Simulation summary

[LDA] CrTe2 [Pa-3, cubic]: density of states within about 0.4 eV of the Fermi energy = 0.628 states/eV per atom, spin polarization around the Fermi energy = -18.61 %, largest on-site spin moment = 2.504 μB
[LDA] h-BN: cell volume per atom = 9 Å³/atom; vs experimental value: volume 9.04 Å³/atom (diffraction)
[AM05] PdCu5Sn6 [P-3m1, trigonal]: density of states within about 0.4 eV of the Fermi energy = 0.330 states/eV per atom
[GGA-PBE] HfTiNi2Sn2 [Pmn21, orthorhombic], (100) biaxial strain, ε = +3% (remark: without LO-TO splitting): highest phonon wavenumber at q = 0 (without LO–TO splitting) = 234 cm-1
[GGA-PBE] Ag4CuNiSn2 [Pm, monoclinic], (100) biaxial strain, ε = +1.6%: longest Ni–X distance (X = first-shell neighbor) = 3.224 Å, strain along the (100) plane normal = -2.095 %
[r²SCAN] rhombohedral BaTiO3 [R3m] (remark: doubtful: it includes the strain energy of another functional's geometry): total-energy difference E − E_Amm2 = -0.10 meV atom⁻¹
[RPBE] PbAs2O6 [P-31m, trigonal]: lowest ω_opt(Γ) (< 0 if imaginary) = 67.06 cm-1
[PET-OMAD-S (machine-learned potential)] GaY2N3 [P3m1, trigonal] (remark: without LO-TO splitting): highest phonon wavenumber at q = 0 (without LO–TO splitting) = 632 cm-1
[LDA] ordered In0.5Ga1.5O3 [R3, rhombohedral], (0001) biaxial strain, ε = -1.5%: calculated E_g (direct) = 2.635 eV; vs experimental value: In0.5Ga1.5O3 (alloy, monoclinic beta-Ga2O3 type (dominant), C2/m): band gap 4.55 eV (film)
[WC] Bi2AlFeO6 [R3], +3% uniaxial strain along [0001] (remark: not the ground state): cell volume per atom = 12 Å³/atom
[PET-OMat-S (machine-learned potential)] Ti3Nb3Al2C4 [P3m1, trigonal]: cell volume per atom = 13 Å³/atom
[optB88-vdW] ordered Sn0.25Ge0.75O2 [P2, monoclinic], +2% axial strain in the [001] direction: strain energy per atom = 3.438 meV atom⁻¹, longitudinal stress in uniaxial tension (+) or compression (−) = 5.324 GPa
[SevenNet-l3i5 (machine-learned potential)] PtCoSi [F-43m, cubic] (remark: without LO-TO splitting): highest phonon wavenumber at q = 0 (without LO–TO splitting) = 311 cm-1
[r²SCAN] Ba3HfZr2O9 [Cmmm]: electron effective mass m* = 0.51 m0
[GGA-PBE] ordered Cd0.5Zn0.5Se [R-3m, rhombohedral]: Fermi-surface average of v_F = 4.054 10⁵ m/s
[r²SCAN] VNbN2 [P3m1, trigonal], pressurized to 10 GPa: density of states within about 0.4 eV of the Fermi energy = 0.535 states/eV per atom
[LDA] TaMo2 [I4/mmm, tetragonal]: density of states within about 0.2 eV of the Fermi energy = 0.426 states/eV per atom, Fermi-surface average of v_F = 7.982 10⁵ m/s
[LDA] VCoSi [Pnma, orthorhombic], +3.38% [001]/[010] shear strain: density of states within about 0.4 eV of the Fermi energy = 0.760 states/eV per atom
[HSE06@PBE] LiBO2 [P21/c], -0.75% uniaxial strain along [001]: calculated E_g (direct) = 7.510 eV; vs experimental value: unstrained LiBO2 (P21/c): optical gap 7.56 eV (vacuum-UV transmission cutoff)
[GGA-PBE] Ba2SnTiO6 [P4/mmm, tetragonal], +2% axial strain in the [100] direction: c lattice constant = 8.157 Å, mass per unit volume = 6.350 g/cm^3, average nearest-neighbor distance = 2.192 Å, d_min(Ti–first shell) = 1.959 Å, longest Ti–X distance (X = first-shell neighbor) = 2.101 Å, mean transverse normal strain = -0.487 %
[PBE+U] SrNiAlO4 [C2, monoclinic]: lattice constant a = 9.062 Å, b = 5.174 Å, c lattice constant = 8.590 Å, β (conventional cell) = 93.50 deg
[Tersoff (force field)] GeSi2 [C2/m, monoclinic], +2.4% axial strain in the [100] direction (remark: without LO-TO splitting): highest phonon wavenumber at q = 0 (without LO–TO splitting) = 513 cm-1
[r²SCAN] InAl2Sb3 [P1, triclinic], +3% axial strain in the [001] direction: electron effective mass m* = 0.16 m0
[GGA-PBEsol] HfZrNb2O8 [Pm, monoclinic], +1.5% axial strain in the [001] direction: longest Nb–X distance (X = first-shell neighbor) = 2.199 Å, mean transverse normal strain = -0.478 %